Simulation summary

formula; symmetry; system; functional; result; experimental value
hexagonal gallium monotelluride; P6_3/mmc, no. 194; uniaxial strain ∥ [1-100]: +2.4%; HSE06+D3; "theoretical smallest valence-to-conduction band gap at the same k-point 1.242 eV; strain energy 3.758 meV/atom; longitudinal stress in uniaxial tension (+) or compression (−) 1.645 GPa"; GaTe (P63/mmc): smallest direct gap 1.45 eV (film, optical transmission)
beta-dialuminium titanium pentaoxide; Cmcm, no. 63; -; B3LYP; theoretical smallest valence-to-conduction band gap at the same k-point 5.267 eV; -